{"formula": "monoclinic ordered HfS1.5Se0.5", "sg": "Pm", "xc": "PET-OMAD-S+D3(BJ) (machine-learned potential)", "mean atomic volume [Å3/atom]": 20.8}
{"formula": "trigonal CdHg5Te6", "sg": "P31m", "xc": "GGA-PBEsol", "mean atomic volume [Å3/atom]": 34.6}
{"formula": "monoclinic ordered Mg0.25Cd0.75Te", "sg": "Cm", "case": "substitutional Al impurity at the Cd site (Al_Cd) (site 2 of 3), 1 in 12", "xc": "HSE06", "computed largest energy gap near the Fermi level [eV]": 1.629, "computed HOMO-LUMO energy gap ΔEHL [eV]": 0.000}
{"formula": "triclinic Se5Ti3", "sg": "P-1", "case": "neutral Ti vacancy (V_Ti) (site 3 of 4), 32-atom cell", "xc": "r2SCAN-L", "D(E) averaged from about 0.4 eV below to about 0.4 eV above EF [states/eV per atom]": 0.567}
{"formula": "trigonal AgAu", "sg": "P-3m1", "xc": "r²SCAN", "lattice parameter a [Å]": 2.879, "lattice constant c [Å]": 9.688}
{"formula": "SnSiO4", "sg": "Cmmm", "case": "(010) surface, 9.7 Å film", "xc": "GGA-PBEsol", "specific surface energy [J/m2]": 1.34}
{"formula": "tetragonal Fe13Ir3", "sg": "P4/mmm", "case": "neutral Ir vacancy (V_Ir) (site 2 of 3), 32-atom cell", "xc": "GGA-PBEsol", "D(E) averaged from about 0.4 eV below to about 0.4 eV above EF [states/eV per atom]": 0.933, "spin polarization around the Fermi energy [%]": 7.93, "net spin magnetization integrated over the cell [μ_B]": 68.08, "largest atomic spin magnetic moment [μ_B]": 2.655}
{"formula": "monoclinic BeCl3Rb", "sg": "C2/m", "case": "substitutional F impurity at the Cl site (F_Cl) (4-fold site), 1 in 18", "xc": "HSE12", "computed largest energy gap near the Fermi level [eV]": 7.272, "computed HOMO-LUMO energy gap ΔEHL [eV]": 7.272}
{"formula": "tetragonal AlMg4Pt5", "sg": "P4/mmm", "xc": "HSEsol", "D(E) averaged from about 0.4 eV below to about 0.4 eV above EF [states/eV per atom]": 0.203}
{"formula": "orthorhombic ordered Si0.5Ge0.25Sn0.25(0 1 0) surface", "sg": "Fmm2", "case": "4.8 Å film, hydrogen-capped", "xc": "HSE06", "computed minimum direct band gap [eV]": 2.503}
{"formula": "tetragonal CoNi4Pt4", "sg": "I4/mmm", "xc": "HSE12", "largest atomic spin magnetic moment [μ_B]": 2.423}
{"formula": "trigonal Cl6GeRbV(11-20) surface", "sg": "P312", "case": "6.5 Å film", "xc": "LDA", "EA [eV]": 4.63}
{"formula": "rhombohedral F2TlV(11-20) surface", "sg": "R-3m", "case": "4.9 Å film", "xc": "r²SCAN", "total magnetic moment per atom [Bohr magnetons per atom]": 0.75}
{"formula": "tetragonal Pt9ScSn2", "sg": "P4/mmm", "case": "neutral Sc on the Sn site (Sc_Sn), 24-atom cell, from the pure elements", "xc": "SevenNet-l3i5 (machine-learned potential)", "formation enthalpy [eV]": -2.65}
{"formula": "triclinic CdHg3Mg2O6", "sg": "P1", "xc": "MACE-MPA-0 (machine-learned potential)", "arithmetic mean of the Voigt and Reuss shear moduli [GPa]": 23.10, "polycrystalline Young's modulus (Hill) [GPa]": 64.16, "maximum zone-centre vibrational frequency of the computational cell [cm⁻¹]": 504.8, "mixing enthalpy with respect to Cmc21 Hg2MgO3 and Cmc21 Cd2MgO3 [meV per atom]": 2.043, "VRH Poisson's ratio": 0.389, "isotropic aggregate VP [km/s]": 4.121}
{"formula": "CdSiP2", "sg": "I-42d", "xc": "HSE06", "computed band gap [eV]": 2.06, "measured": "band gap = 2.2 eV"}
{"formula": "rhombohedral Cl6In2KLa", "sg": "R3", "case": "neutral interstitial H atom (H_i), 30-atom cell", "xc": "HSE06", "remark": "doubtful", "largest atomic spin magnetic moment [μ_B]": 0.121}
{"formula": "monoclinic Pt2SSnTe5", "sg": "Cm", "xc": "rVV10", "D(E) averaged from about 0.4 eV below to about 0.4 eV above EF [states/eV per atom]": 0.396}
{"formula": "MgCd2HgSe4", "sg": "I-42m", "case": "Sb substituting for Hg, 1 in 5", "xc": "r²SCAN", "remark": "doubtful: the k-mesh, or the interpolation on it, may be too coarse", "⟨dNN⟩ (dopant site, 4-fold coordination) [Å]": 2.840, "relative variation of the volume per atom [%]": 1.377}
{"formula": "tetragonal AgIn4", "sg": "I4/mmm", "case": "neutral Ag vacancy (V_Ag), 25-atom cell, Ag-rich", "xc": "GGA-PBEsol", "formation enthalpy [eV]": 0.08}
{"formula": "TiMo8", "sg": "C2/m", "case": "(100) surface, 12.0 Å film", "xc": "SG4", "workfunction [eV]": 3.89}
{"formula": "V5Pt4Ni", "sg": "P4/mmm", "xc": "HSE06", "remark": "doubtful: it includes the strain energy of another functional's geometry", "formation enthalpy [eV per atom]": -0.53}
{"formula": "triclinic Cu4Mo3O14W", "sg": "P1", "xc": "HSE06", "remark": "doubtful: it includes the strain energy of another functional's geometry", "mixing enthalpy with respect to P-1 Cu2Mo2O7 and P-1 Cu2W2O7 [meV per atom]": -2.651}
{"formula": "tetragonal Ag3Sn", "sg": "I4/mmm", "case": "substitutional Cd impurity at the Ag site (Cd_Ag) (site 1 of 2), 1 in 24", "xc": "HSE06", "energy of substitution [eV]": 0.14}